Calculated properties

| crystal | symmetry | case | experiment | functional | remark | result |
|---|---|---|---|---|---|---|
| Rh10SnPb | C2/m | +2% uniaxial strain along [100] | - | r2SCAN+SOC | - | theoretical band gap 0.00 eV |
| Sr2Nb2O7 | Cmc21 | - | highest zone-centre phonon = 864.9 cm⁻¹ (300 K, Raman scattering) | DFT-HSE06 | without LO-TO splitting | top optical phonon 882 cm⁻¹ |
| PtIr₃ | Cmmm | - | - | r2SCAN+D3(BJ)-ATM+SOC | - | density of states within about 0.2 eV of the Fermi level 1.122 states/eV per atom; mean Fermi velocity 4.441 10⁵ m/s |
| GaAl2N3 | I-4m2 | +0.8% uniaxial strain along [100] | GaAl2N3 (alloy, P63mc): refractive index = 2.174 (film, in the basal plane, prism coupling at 632.8 nm) | HSE06+BSE | - | refractive index at 589 nm with excitons 2.290 |
| Mg₆HfO₈ | Fm3̄m | - | - | HSE06+BSE | - | refractive index at 589 nm with excitons 1.863 |
| MoInO₄ | Cmmm | - | - | DFT-HSE06 | - | bulk modulus 213 GPa |
| ordered PtTe₀.₂₅S₀.₇₅Se | Cm | - | - | HSE06+D3(BJ) | doubtful: it relaxed to a cell whose proportions differ from the given one's by over 8% | density of states within about 0.4 eV of the Fermi level 0.164 states/eV per atom; energy of mixing from PtSSe and PtTeSe in the P2/m structure 12.82 meV/atom |
| 2H-BaNiO₃ | - | +1.5% equibiaxial strain in (101̄0) | unstrained BaNiO3 (P63/mmc): volume = 13.20 Å³/atom (diffraction) | DFT-r2SCAN | - | volume 13.5 Å³ per atom |